- CsPSSe2 (space group Immm), (110) surface, 11.4 Å film: DFT-LDA ionization potential (IP) 4.89 eV
- NaIBr2(11-20) (space group No. 194), slab thickness = 9.2 Å: DFT (PBEsol) ionization potential (IP) 5.94 eV
- CsIBr2 (space group R-3m), (11-20) surface, 6.4 Å film: r²SCAN+SOC ionization potential (IP) 6.29 eV
- RbAuS2(100) (space group No. 63), slab thickness = 8.5 Å: DFT (PBEsol) ionization potential (IP) 4.35 eV
- Cs2MgCl4(100) (space group No. 139), slab thickness = 7.6 Å: DFT (r2SCAN) ionization potential (IP) 5.83 eV
- ordered InSe0.5S0.5 (space group No. 44), 2D sheet, 1-layer: rVV10 ionization potential (IP) 6.26 eV
- SrY2F8(001) (space group No. 5), slab thickness = 10.3 Å: hybrid DFT (HSE06) ionization potential (IP) 9.67 eV
- Ag2GaBO4(100) (space group No. 82), slab thickness = 9.7 Å: r²SCAN+rVV10 ionization potential (IP) 5.72 eV
- diphosphorus trisulfide (space group No. 31), 2D sheet, 2-layer: HSE12s ionization potential (IP) 6.78 eV
- CdGa2HfO6(11-20) (space group No. 164), slab thickness = 6.8 Å: HISS ionization potential (IP) 7.13 eV
- BaBiS2F(100) (space group No. 129), slab thickness = 10.3 Å: HISS ionization potential (IP) 4.93 eV
- SnSSe (space group No. 186), 2D sheet, 4-layer: DFT-LDA (remark: doubtful) ionization potential (IP) 6.56 eV
- FeTeO3F (space group P21/c), (001) surface, 12.3 Å film: hybrid DFT (HSE06) (remark: not the ground state) ionization potential (IP) 6.70 eV
- ordered Mg0.4Cd0.6S0.2Te0.8(100) (space group No. 44), slab thickness = 9.0 Å: DFT (r2SCAN) ionization potential (IP) 5.94 eV
- WSTe (space group R3m), sheet, 2 layers: rVV10 (remark: doubtful) ionization potential (IP) 3.69 eV
- ScSH (space group P-6m2), (11-20) surface, 3.5 Å film: DFT-LDA ionization potential (IP) 6.20 eV
- ordered In0.4Ga0.6As0.6Sb0.4(010) (space group No. 8), slab thickness = 4.2 Å: DFT (PBEsol) ionization potential (IP) 5.01 eV
- K2NaRhF6(110) (space group No. 225), slab thickness = 8.9 Å: HISS ionization potential (IP) 7.72 eV
- La2OSe2(110) (space group No. 36), slab thickness = 8.0 Å: DFT (r2SCAN) ionization potential (IP) 5.48 eV
- tetragonal double perovskite strontium zinc tungstate(100), slab thickness = 8.3 Å: r²SCAN+D3(BJ)-ATM ionization potential (IP) 5.66 eV
- ordered Cd0.6Hg0.4Se0.2Te0.8(11-20) (space group No. 160), slab thickness = 4.5 Å: r²SCAN+D3(BJ)-ATM ionization potential (IP) 5.47 eV
- K2CuIrH6(11-20) (space group No. 164), slab thickness = 5.6 Å: HSEsol ionization potential (IP) 4.19 eV
- TlHfS2F(010) (space group No. 11), slab thickness = 3.6 Å: r²SCAN+SOC ionization potential (IP) 6.36 eV
- cubic cesium potassium antimonide(110), slab thickness = 9.1 Å: SCAN+rVV10 ionization potential (IP) 2.73 eV; vs lab value: CsK2Sb (Fm-3m): ionisation energy = 1.9 eV (film, photoemission threshold)